{"compound": "C15 NbCr2", "space_group": "Fd-3m", "method": "PBEsol", "remark": "without LO-TO splitting", "highest Γ-point phonon frequency [cm-1]": 416}
{"compound": "AlTe", "space_group": "#225", "method": "HSE06", "remark": "without LO-TO splitting", "highest Γ-point phonon frequency [cm-1]": 133}
{"compound": "zinc-blende HgSe", "system": "(110) plane strained biaxially by +2%, remaining dimensions unchanged", "method": "PET-OMat-S (machine-learned potential)", "remark": "without LO-TO splitting", "highest Γ-point phonon frequency [cm-1]": 104, "measured": "unstrained HgSe (F-43m): highest zone-centre phonon 133 cm⁻¹ (90 K, Raman scattering)"}
{"compound": "V5Pb", "space_group": "Cmmm", "method": "PBEsol", "remark": "without LO-TO splitting", "highest Γ-point phonon frequency [cm-1]": 321}